Calculations on CaCd$_{2}$As$_{2}$ (I4/mmm) with MACE-MPA-0 (machine-learned potential) yield a V/N of 25 A^3/atom. When CaCd2As2 (P-3m1) is measured, the volume is 23.99 Å³/atom (diffraction).

Calculations on BaTaNbO$_{6}$ (Cm) (ε_[001] = +0.75%, uniaxial) with r2SCAN meta-GGA yield a V/N of 16 A^3/atom.

Calculations on Sc$_{2}$TiGaO (P4/mmm) with HSE06 hybrid DFT yield a V/N of 16 A^3/atom.

With SevenNet-l3i5 (machine-learned potential), we obtain for BaCaHg2Al2 (P-3m1) a V/N of 28 A^3/atom.

With DFT (PBEsol), we obtain for Cs$_{2}$TlInTe$_{2}$ (Pm) a V/N of 43 A^3/atom.

Calculations on c-BP (-1% (110) biaxial strain) with PET-OMat-S (machine-learned potential) yield a V/N of 12 A^3/atom. Experiment gives unstrained BP (F-43m) a volume of 11.68 Å³/atom (diffraction).

Calculations on Ga$_{4}$PAs$_{2}$Sb (I$\bar{4}$) with GFN1-xTB (tight binding) yield a V/N of 25 A^3/atom.

Calculations on Ba2ZrSnO6 (Fm-3m) with r2SCAN0 yield a V/N of 14 A^3/atom.

With DFT (PBEsol), we obtain for KSc2NbO6 (C2/m) a V/N of 12 A^3/atom.

With r2SCAN meta-GGA, we obtain for Mg$_{2}$Pt$_{2}$Ga (C2/m) a V/N of 17 A^3/atom.

With r2SCAN+rVV10, we obtain for Pd3In (Pmmn) a V/N of 16 A^3/atom.

With r2SCAN+rVV10, we obtain for Ti2ZnN (P63/mmc) a V/N of 13 A^3/atom.

With HSE06 hybrid DFT, we obtain for Cs$_{2}$MgH$_{4}$ (I4/mmm) a V/N of 20 A^3/atom. In experiments on Cs2MgH4 (Pnma), the volume is 23.59 Å³/atom (diffraction).

With WC, we obtain for In$_{2}$Al$_{2}$N$_{3}$P (C2) a V/N of 15 A^3/atom.

Calculations on A15 V3Pt (Pm-3n) (-0.75% uniaxial strain along [110]) with r2SCAN+SOC yield a V/N of 14 A^3/atom. As measured, unstrained V3Pt (Pm-3n) has a volume of 13.89 Å³/atom (diffraction).

With DFT-LDA, we obtain for In$_{2}$NAs (P3m1) (-3% (10$\bar{1}$0) biaxial strain) a V/N of 20 A^3/atom.

With r2SCANh, we obtain for ScCd$_{3}$AlO$_{6}$ (R3m) (under 16 GPa) a V/N of 12 A^3/atom.

Calculations on Zr$_{2}$N$_{2}$O (I4/mmm) with DFT-LDA yield a V/N of 17 A^3/atom.

With HSE06 hybrid DFT, we obtain for Cu$_{2}$Al (I4/mmm) a V/N of 13 A^3/atom.

With PET-OMAD-S (machine-learned potential), we obtain for AlB4N5 (R3m) (at 20 GPa) a V/N of 6 A^3/atom.

With r2SCAN meta-GGA, we obtain for β-Li3N (P63/mmc) a V/N of 8 A^3/atom. In the lab, Li3N (P6/mmm) shows a volume of 11.36 Å³/atom (diffraction).

With DFT-LDA, we obtain for NbMn$_{4}$In (F$\bar{4}$3m) (remark: doubtful) a V/N of 13 A^3/atom.

With r2SCAN meta-GGA, we obtain for LiIrS$_{2}$ (R$\bar{3}$m) a V/N of 16 A^3/atom.

With r2SCAN meta-GGA, we obtain for Ba$_{2}$HfOS$_{3}$ (Immm) a V/N of 24 A^3/atom.